Computed values

CsAlAsH (space group P3m1), +2.4% (0001) biaxial strain / SCAN / mean atomic volume: 25.4 Å³/atom
NbCoGe (space group Pnma) / r2SCAN / mean atomic volume: 13.9 Å³/atom
Be8HfZr3 (space group Fmmm) / PBEsol+SOC / mean atomic volume: 13.2 Å³/atom
PdCo2PtSn2 (space group P3m1) / r2SCAN+rVV10 / mean atomic volume: 15.6 Å³/atom
Hf3NiRh2 (space group P4/mmm) / PBEsol / mean atomic volume: 16.4 Å³/atom
Cs2LiSbCl6 (space group Fm-3m) / PET-OMAD-S (machine-learned potential) / mean atomic volume: 28.1 Å³/atom
cubic perovskite SrNbO3 (space group Pm-3m), -0.8% biaxial strain in the (111) plane / CHGNet 0.3.0 (machine-learned potential) / mean atomic volume: 13.6 Å³/atom; vs observed: unstrained SrNbO3 (Pnma): volume 13.07 Å³/atom (diffraction)
Mg2Ag3PdAl4 (space group P1), +2.4% uniaxial strain along [100] / PBEsol / mean atomic volume: 17.0 Å³/atom